Computed values

| compound | symmetry | case | method | work function [eV] | experimental value |
|---|---|---|---|---|---|
| ScZn3 | P63/mmc | (0001) surface, 6.6 Å film | PBE | 3.9 | - |
| NbSb2 | C2/m | (010) surface, 7.2 Å film | r2SCAN | 4.5 | - |
| MgIn2Sb | Cm, monoclinic | (010) face, 8.2 Å thick film | PBEsol | 4.0 | - |
| ruthenium diboride | Pmmn, orthorhombic | (100) face, 14.2 Å thick film | PBEsol | 5.1 | - |
| rock-salt TaC | Fm-3m | (001) surface, 11.2 Å film | PBEsol | 3.9 | work function 4.3 eV ((001) face, experiment quoted from Aizawa) |
| FeB-type titanium monosilicide | - | (100) face, 13.1 Å thick film | r2SCAN | 2.9 | - |
| TaW | Cmmm, orthorhombic | (100) face, 9.7 Å thick film | r2SCAN | 4.0 | - |
| GeIn2Te4 | - | Ge_{In}^{0} center in a sheet, 28-atom host supercell | LDA | 5.4 | - |
| C14 zirconium dialuminide | - | (10-10) face, 13.7 Å thick film | MS2 | 3.8 | - |
| ruthenium aluminide | - | (110) surface slab, thickness ~12 Å, Zr replacing the outermost Al atoms | rev-vdW-DF2 | 4.6 | - |
| Ta2VC3 | P-3m1 | (10-10) surface, 5.4 Å film | PBE | 4.2 | - |
| WMo2Si6 | C222 | (001) surface, 6.6 Å film | rSCAN | 4.3 | - |